Computed values

hexagonal WSi2 (space group P6222) (-1.2% biaxial strain in the (0001) plane) was studied in PET-OMat-S (machine-learned potential) (remark: without LO-TO splitting), where its highest phonon wavenumber at q = 0 (without LO–TO splitting) equals 416 cm-1. Measurements on WSi2 (I4/mmm) find a highest zone-centre phonon of 450 cm⁻¹ (film, Raman scattering).